Calculated properties

Q: What does PBE give for Cr$_2$PAs (P-6m2, No. 187) (at 4.5 GPa)?
A: The average volume per atom is 14 Å3/atom.

Q: What does PET-MAD-S 1.6 (machine-learned potential) give for YGa$_3$N$_4$ (Pmmm, No. 47)?
A: The average volume per atom is 11 Å3/atom.

Task: estimate the PBEsol result for Pb2C (Imma).
Answer: average volume per atom 24 Å3/atom

Q: What does MACE-MPA-0 (machine-learned potential) give for Ga$_3$SbS$_4$ (I4/mmm, No. 139)?
A: The average volume per atom is 21 Å3/atom.

Task: estimate the PBEsol result for LiAgSe (F-43m, No. 216).
Answer: average volume per atom 19 Å3/atom

In experiments on Sc2Si2O7 (C2/m), the volume is 11.47 Å³/atom (diffraction).
Task: estimate the r2SCAN+D3(BJ) result for Sc2Si2O7 (P21/m).
Answer: average volume per atom 11 Å3/atom

Experimentally, SiC (F-43m) has a volume of 10.35 Å³/atom (diffraction).
Q: What does LAK give for 3C-SiC?
A: The average volume per atom is 10 Å3/atom.

Q: What does EAM (force field) give for Fe3Co2 (C2/m) (+1% biaxial strain in the (010) plane)?
A: The average volume per atom is 11 Å3/atom.

Task: estimate the PBEsol result for Pt$_7$Ge$_2$Si$_2$ (P3m1, No. 156).
Answer: average volume per atom 16 Å3/atom

Q: What does PBEsol give for W$_3$VGeSi$_7$ (Imm2, No. 44)?
A: The average volume per atom is 13 Å3/atom.

Q: What does GFN1-xTB (tight binding) give for SnSiGe$_2$ (R-3m, No. 166) (+0.75% biaxial strain parallel to (0001))?
A: The average volume per atom is 26 Å3/atom.

Q: What does PBEsol give for AuGaO$_3$ (C2/c, No. 15)?
A: The average volume per atom is 12 Å3/atom.

Q: What does EAM (force field) give for Fe$_2$CoNi (P2/m, No. 10) (-1% [010] uniaxial strain)?
A: The average volume per atom is 11 Å3/atom.

In the lab, unstrained Be2C (Fm-3m) shows a volume of 6.77 Å³/atom (diffraction).
Task: estimate the LDA result for Be$_2$C (Fm-3m, No. 225) (+2.4% biaxial strain parallel to (110)).
Answer: average volume per atom 7 Å3/atom

Task: estimate the PBE+D3(BJ) result for W$_2$TiMoSe$_8$ (Pmm2, No. 25) (+2% biaxial strain parallel to (010)).
Answer: average volume per atom 21 Å3/atom

Task: estimate the r²SCAN result for SnGe$_2$Se$_3$ (Cm, No. 8).
Answer: average volume per atom 25 Å3/atom